Simulation summary

Task: estimate the r²SCAN+D4 result for Ca4N2ClI in R-3m (-1.2% biaxial strain in the (11-20) plane).
Answer: V/N 20.3 Å³ per atom

Q: What does r2SCAN give for CdZn4Te5 in P3m1 (-2% biaxial strain in the (0001) plane)?
A: The V/N is 29.0 Å³ per atom.

Task: estimate the SOGGA result for PbRuTeO6 in P312 (+2% (0001) biaxial strain).
Answer: V/N 14.3 Å³ per atom

Task: estimate the r2SCAN result for Al3BP3As in Pmm2 (+1% (001) biaxial strain).
Answer: V/N 18.8 Å³ per atom

Task: estimate the PBEsol result for LaYRu2Co2B4 in C222 (uniaxially strained by -0.75% along [100]).
Answer: V/N 13.5 Å³ per atom

Task: estimate the MACE-MPA-0 (machine-learned potential) result for Sc4Ir2Pt in R-3m.
Answer: V/N 19.1 Å³ per atom

Task: estimate the HSE12 result for Ag2HgGeSe3Te in Cm (under 3 GPa pressure).
Answer: V/N 26.2 Å³ per atom

Q: What does vdW-DF3-opt2 give for CaAl2S4 in R-3m?
A: The V/N is 22.2 Å³ per atom.

Task: estimate the optB88-vdW result for ZnAgRhH6 in F-43m.
Answer: V/N 8.5 Å³ per atom

Q: What does rVV10 give for Sn2TaSe4Te2 in C2/m (+0.5% (001) biaxial strain)?
A: The V/N is 28.5 Å³ per atom.

Q: What does Stillinger-Weber (force field) give for ZnS in R3m?
A: The V/N is 19.7 Å³ per atom.
In experiments on ZnS (4-layer polytype, P63mc), the volume is 19.81 Å³/atom (diffraction).

Q: What does r2SCAN give for MgMnCu4Si2S8 in Pm?
A: The V/N is 18.5 Å³ per atom.

Q: What does PBEsol give for YPb2 in Cmcm?
A: The V/N is 27.5 Å³ per atom.
Measurements on it find a volume of 27.77 Å³/atom (diffraction).

Task: estimate the PBEsol result for CoPd3Ni8 in C2/m.
Answer: V/N 11.6 Å³ per atom

Q: What does PBEsol give for Na3ClBr2 in P-3m1 (at 0.5 GPa)?
A: The V/N is 24.1 Å³ per atom.

Task: estimate the PET-MAD-S 1.6 (machine-learned potential) result for Hg4ZnS5 in R3m.
Answer: V/N 24.7 Å³ per atom

Q: What does HSE06 give for MgBeAsH in P3m1?
A: The V/N is 12.9 Å³ per atom.

Q: What does r2SCAN give for TiRuGa in P-62m?
A: The V/N is 14.7 Å³ per atom.

Q: What does PET-OMat-S (machine-learned potential) give for Sc2NbZn in P4/mmm (-3.6% (100) biaxial strain)?
A: The V/N is 19.0 Å³ per atom.

Task: estimate the PBEsol result for Si3As4 in P63/m.
Answer: V/N 24.5 Å³ per atom

Q: What does LDA give for SrGa2Te4 in Cccm?
A: The V/N is 30.9 Å³ per atom.
When SrGa2Te4 (Cccm) is measured, the volume is 32.54 Å³/atom (diffraction).

Q: What does r²SCAN+SOC give for Ti2RhN in R-3m?
A: The V/N is 12.3 Å³ per atom.

Task: estimate the HSE06 result for La10PN in P2/m.
Answer: V/N 35.1 Å³ per atom

Q: What does PBEsol give for Ge2AlGa3O8 in P1?
A: The V/N is 14.4 Å³ per atom.

Task: estimate the PBEsol+D3(BJ) result for Li2O in P42/mnm.
Answer: V/N 9.1 Å³ per atom
In experiments on Li2O (Fm-3m), the volume is 8.18 Å³/atom (diffraction).

Task: estimate the PBEsol result for Sr2CaSe3 in P-3m1.
Answer: V/N 28.3 Å³ per atom

Q: What does SevenNet-0 (machine-learned potential) give for rhombohedral perovskite KNbO3?
A: The V/N is 13.7 Å³ per atom.
Experiment gives KNbO3 (P4mm) a volume of 12.98 Å³/atom (diffraction).

Task: estimate the r2SCAN result for Ta2O5 in Pmmn (uniaxially strained by -3% along [010]).
Answer: V/N 13.7 Å³ per atom
Experiment gives unstrained Ta2O5 (Pmmm) a volume of 12.73 Å³/atom (diffraction).

Q: What does PET-OMAD-S (machine-learned potential) give for stannite Cu2HgGeS4 in I-42m (-1% (110) biaxial strain)?
A: The V/N is 19.2 Å³ per atom.
When unstrained Cu2HgGeS4 (I-42m) is measured, the volume is 19.84 Å³/atom (diffraction).

Q: What does MACE-MPA-0 (machine-learned potential) give for CsLaTe2 in R3m?
A: The V/N is 44.6 Å³ per atom.

Task: estimate the HSE06 result for InAlPSb in P21/m.
Answer: V/N 22.7 Å³ per atom

Task: estimate the r2SCAN result for Sn2TiO4 in P-3m1.
Answer: V/N 16.8 Å³ per atom